DFT results

Calculations on Hf₅SnGe₂ (I4/mcm) with r2SCAN yield a real part of the relative permittivity at 633 nm of 4.8 and an imaginary part of the dielectric function at 633 nm of 16. Calculations on AgMnO3 (Cmmm) with r2SCAN+U yield an average volume per atom of 10.9 Å^3/atom. Calculations on C₁₆H₁₄CoN₄O₂S₂ (P1̄) with r2SCAN+rVV10 yield an average volume per atom of 10.7 Å^3/atom. Measurements on C16H14CoN4O2S2 (P-1) find a volume of 11.77 Å³/atom (293 K, diffraction). Calculations on La₃CuAl₂O₉ (P3̄m1) with r2SCAN yield an E_f of -3.12 eV atom⁻¹. Calculations on Sr₂PdCu₂ (C2/m) with r2SCAN yield a g(E_F) of 0.41 per eV per atom. Calculations on HfZrIr (Pnma) with r2SCAN yield an ε_2 at 0.5 eV excluding the intraband (Drude) term of 42, an ε_2 at 0.75 eV excluding the intraband (Drude) term of 30, an ε_2 at 1 eV excluding the intraband (Drude) term of 26, an ε_2 at 1.25 eV excluding the intraband (Drude) term of 26, an ε_2 at 1.5 eV excluding the intraband (Drude) term of 24 and an ε_2 at 2 eV excluding the intraband (Drude) term of 19. Calculations on TiCoRuGa (F4̄3m) with r2SCAN yield a per-atom electron population of the occupied Ti(3d) states of 2.8, a mean energy of the filled titanium 3d states measured from the Fermi level of -2.76 eV, a per-atom electron population of the occupied Co(3d) states of 7.9, a mean energy of the filled cobalt 3d states measured from the Fermi level of -2.12 eV, a per-atom electron population of the occupied Ru(4d) states of 7.5 and a mean energy of the filled ruthenium 4d states measured from the Fermi level of -2.94 eV. Calculations on Fe₆Zn₂C (P4/mmm) with r2SCAN yield a net magnetic moment μ of 1.64 μB/atom.